Calculated properties

crystal; space group; case; measured; functional; remark; result
YInO3; P63cm; -; band gap 3.8 eV (powder, diffuse reflectance edge); HLE17; -; "calculated widest gap near the Fermi level 2.983 eV; calculated gap between filled and empty levels 2.983 eV"
CoSb2O3Br2; -; S substituting for O (site 2 of 2) in a sheet, 1 in 12; -; N12-SX; not the ground state; "calculated widest gap near the Fermi level 3.548 eV; calculated gap between filled and empty levels 3.548 eV; net spin moment of the cell 12 μB; largest spin moment on one atom 2.641 μB"
In4Ga4Se7Te; P1, triclinic; V(Se)⁰ (site 7 of 7), supercell size: 32 atoms; -; HSE06+D3(BJ); -; "calculated widest gap near the Fermi level 0.885 eV; calculated gap between filled and empty levels 0.885 eV"
Te2As2S; -; sheet; -; DFT-HSE06; doubtful: the k-points may have missed a band edge, or a crossing of bands; "calculated widest gap near the Fermi level 0.399 eV; calculated gap between filled and empty levels 0.399 eV"
InGa3P4; Amm2; Zn substituting for In, 1 in 4; -; DFT-HSE06; -; "calculated widest gap near the Fermi level 1.853 eV; calculated gap between filled and empty levels 0.000 eV"
Pd2OCl2; I41/amd, tetragonal; -; -; DFT-HSE06; -; "calculated widest gap near the Fermi level 2.494 eV; calculated gap between filled and empty levels 2.494 eV"
Ga2SSe2; I41md, tetragonal; Al(Ga), 1 out of 12; -; DFT-HSE06; -; "calculated widest gap near the Fermi level 2.860 eV; calculated gap between filled and empty levels 2.860 eV"
Sr3SeF3; R-3, rhombohedral; Cl(F), 1 out of 12; -; DFT-PBEsol; -; "calculated widest gap near the Fermi level 1.954 eV; calculated gap between filled and empty levels 0.859 eV"
NaLi2CrO4; I-42m, tetragonal; Li(Cr)⁰, supercell size: 32 atoms; -; r²SCAN+rVV10; doubtful: the moment doesn't fit the electron count, so bands are partly filled on this k-mesh; "calculated widest gap near the Fermi level 0.480 eV; calculated gap between filled and empty levels 0.000 eV"
Ga6As5Sb; Pm; In substituting for Ga (site 2 of 6), 1 in 24; -; DD-PBE0; -; "calculated widest gap near the Fermi level 0.375 eV; calculated gap between filled and empty levels 0.375 eV"
RbCdCO3F; P-6c2; Cs substituting for Rb, 1 in 6; undoped RbCdCO3F (P-6c2): band gap 5.05 eV (powder, 295 K, UV-vis diffuse reflectance); M06-SX; -; "calculated widest gap near the Fermi level 5.388 eV; calculated gap between filled and empty levels 5.388 eV"
BiN9; P-1, triclinic; -; -; HSE06+D3(BJ); -; "calculated widest gap near the Fermi level 3.277 eV; calculated gap between filled and empty levels 3.277 eV"